{"compound": "ordered PdGe₀.₄Si₀.₆", "space_group": "P4/mmm, No. 123", "system": "on the lattice of Ru5Ge2Si3", "method": "r2SCAN+rVV10", "density of states within about 0.2 eV of the Fermi level [states/eV per atom]": 0.281}
{"compound": "NaLiSe", "space_group": "P4/nmm, No. 129", "method": "rMS-RPBEl", "volume [Å³/atom]": 21}
{"compound": "CsAuSe3", "space_group": "C2/c", "system": "+3.6% shear strain between [001] and [010]", "method": "HSE06 hybrid DFT", "calculated smallest direct gap [eV]": 1.810}
{"compound": "BaSr2ZrAl2O9", "space_group": "P-3m1", "system": "-1% biaxial strain in the (0001) plane", "method": "DFT-LDA", "density of states within about 0.4 eV of the Fermi level [states/eV per atom]": 0.628}
{"compound": "ThCr2Si2-type LaCo₂P₂", "system": "at 2 GPa", "experiment": "LaCo2P2 (tetragonal, I4/mmm) at ambient pressure: saturation moment per atom 0.156 μB (magnetic measurement)", "method": "r2SCAN meta-GGA", "net moment [μB/atom]": 0.3}
{"compound": "2H-gallium(III) phosphide", "experiment": "GaP (zincblende, F-43m): bulk modulus 88 GPa", "method": "PET-OMAD-S (machine-learned potential)", "bulk modulus [GPa]": 77}
{"compound": "Ir2CuZn", "space_group": "P4mm", "system": "+1.5% uniaxial strain along [100]", "method": "MACE-MPA-0 (machine-learned potential)", "lowest optical phonon at the zone centre (negative if imaginary) [cm⁻¹]": 106.1}
{"compound": "Nb₄V₂CN₅", "space_group": "P3m1, No. 156", "method": "PET-OMAD-S (machine-learned potential)", "remark": "without LO-TO splitting", "top optical phonon [cm-1]": 771}
{"compound": "Ba₄CoCuO₆", "space_group": "C2/m, No. 12", "method": "HSE06 hybrid DFT", "largest spin moment on one atom [μB]": 1.796}
{"compound": "Sr₂GaSi₃", "space_group": "Pmm2, No. 25", "method": "r2SCAN meta-GGA", "density of states within about 0.2 eV of the Fermi level [states/eV per atom]": 0.407, "Drude plasma energy (mean over directions) [eV]": 4.372, "resistivity times mean free path, ρλ (mean over directions) [10⁻¹⁶ Ω m²]": 18.04}
{"compound": "BeCd2SeTe2", "space_group": "P3m1", "method": "DFT-LDA", "elastic constant C13 [GPa]": 38.21, "elastic constant C33 [GPa]": 105.6, "elastic constant C44 [GPa]": 15.62, "Poisson's ratio (Hill average)": 0.374, "longitudinal speed of sound in a polycrystal [km/s]": 3.470, "transverse speed of sound in a polycrystal [km/s]": 1.555}
{"compound": "Zr₄PtCu", "space_group": "Cmmm, No. 65", "method": "HSE06 hybrid DFT", "density of states within about 0.2 eV of the Fermi level [states/eV per atom]": 0.576}
{"compound": "δ-Pd₂Al₃", "space_group": "P3̄m1, No. 164", "system": "+1% biaxial strain in the (11-20) plane", "method": "SCAN", "volume [Å³/atom]": 16}
{"compound": "KCuCl₂", "space_group": "R3̄m, No. 166", "method": "r2SCAN meta-GGA", "static permittivity": 3}
{"compound": "LaPtAs", "space_group": "I4₁md, No. 109", "method": "MS-PBEl", "energy of formation [eV/atom]": -1.4}
{"compound": "Rb3WO3F3", "space_group": "R3", "method": "r2SCAN+D3(BJ)", "remark": "without LO-TO splitting", "top optical phonon [cm-1]": 923}
{"compound": "NiPtAg₂O₄", "space_group": "P2/m, No. 10", "method": "DFT (PBEsol)", "volume [Å³/atom]": 13}
{"compound": "Cs2PbMnBr6", "space_group": "P-3m1", "method": "r2SCAN meta-GGA", "energy of formation [eV/atom]": -1.6}
{"compound": "TeSe₃O", "space_group": "P1, No. 1", "system": "-1% biaxial strain in the (010) plane", "method": "MACE-MPA-0 (machine-learned potential)", "remark": "without LO-TO splitting", "top optical phonon [cm-1]": 524}
{"compound": "chalcopyrite InGaP2", "space_group": "I-42d", "method": "MS2", "remark": "doubtful: it includes the strain energy of another functional's geometry", "energy relative to the P-4m2 structure [meV/atom]": -14.35}
{"compound": "Zr₃AgZn₂", "space_group": "P4/mmm, No. 123", "system": "-0.8% biaxial strain in the (001) plane", "method": "DFT (PBEsol)", "density of states within about 0.2 eV of the Fermi level [states/eV per atom]": 0.661, "energy relative to the unstrained cell [meV/atom]": 0.315, "mean in-plane stress, positive in tension [GPa]": 0.064}
{"compound": "Zn₂GaAl₂", "space_group": "P3̄m1, No. 164", "method": "optB88-vdW", "volume [Å³/atom]": 19}
{"compound": "AlB₂ (aluminium diboride)", "space_group": "P6/mmm, No. 191", "method": "PET-MAD-S 1.6 (machine-learned potential)", "volume [Å³/atom]": 8}
{"compound": "L12 MnNi3", "space_group": "Pm-3m", "system": "-1% uniaxial strain along [110]", "experiment": "unstrained MnNi3 (ordered fcc, Pm-3m): band gap 0 eV (metallic, no gap)", "method": "HSE06 hybrid DFT", "calculated band gap [eV]": 0.0}
{"compound": "chalcopyrite magnesium silicon arsenide", "system": "+3% biaxial strain in the (001) plane", "experiment": "unstrained MgSiAs2 (I-42d): band gap 1.83 eV", "method": "HSE06 hybrid DFT", "calculated smallest direct gap [eV]": 1.558, "energy relative to the unstrained cell [meV/atom]": 9.222, "mean in-plane stress, positive in tension [GPa]": 2.054}
{"compound": "InB4P3As2", "space_group": "R3m", "system": "at 6 GPa", "method": "r2SCAN meta-GGA", "lowest optical phonon at the zone centre (negative if imaginary) [cm⁻¹]": 24.63}
{"compound": "Mg₂FeH₆ (magnesium iron hexahydride)", "space_group": "Fm3̄m, No. 225", "system": "at 5 GPa", "method": "DFT (PBEsol)", "Poisson's ratio (Hill average)": 0.214, "longitudinal speed of sound in a polycrystal [km/s]": 8.141, "transverse speed of sound in a polycrystal [km/s]": 4.912, "elastic Debye temperature [K]": 857.8}
{"compound": "RuPdSi₂", "space_group": "Fm3̄m, No. 225", "system": "on the lattice of RuPdGa2", "method": "HSE06 hybrid DFT", "calculated band gap [eV]": 0.0}
{"compound": "SnC (tin monocarbide)", "space_group": "P3m1, No. 156", "method": "DFT-LDA", "calculated band gap [eV]": 0.8}
{"compound": "Ba₃CaBiTe₂Br", "space_group": "Immm, No. 71", "method": "r2SCAN meta-GGA", "remark": "doubtful: the cell and its end members may not have kept one structure", "energy of mixing from Ba4BiTe2Br and Ca4BiTe2Br in the I4/mmm structure [meV/atom]": 39.73}
{"compound": "IrPTe", "space_group": "Pmn2₁, No. 31", "method": "r2SCAN meta-GGA", "volume [Å³/atom]": 19}
{"compound": "ZrAgGa₂", "space_group": "P4/mmm, No. 123", "system": "at 4.5 GPa", "method": "vdW-DF3-opt1", "density of states within about 0.2 eV of the Fermi level [states/eV per atom]": 0.350, "mean Fermi velocity [10⁵ m/s]": 6.341}